First-principles data

1. Cs₂AsF₅ [I4mm]: r2SCAN volume 23 Å³/atom
2. CaTe₂ [Pa3̄]: r2SCAN volume 36 Å³/atom
3. Rb₂Mn₃SnAs₄ [C222]: r2SCAN+rVV10 volume 26 Å³/atom
4. ScZrBi [I4/mmm]: PBE volume 24 Å³/atom
5. Li₂Ca₃ [R3̄m]: r2SCAN+rVV10 volume 34 Å³/atom
6. NaCdAs [P4/nmm]: r2SCAN volume 24 Å³/atom; vs expt.: NaCdAs (Pnma): volume = 22.71 Å³/atom (diffraction)
7. GdOI₂ [C2/m]: r2SCAN+rVV10 volume 28 Å³/atom
8. Rb₂FeO₃ [Fmmm]: r2SCAN+U volume 21 Å³/atom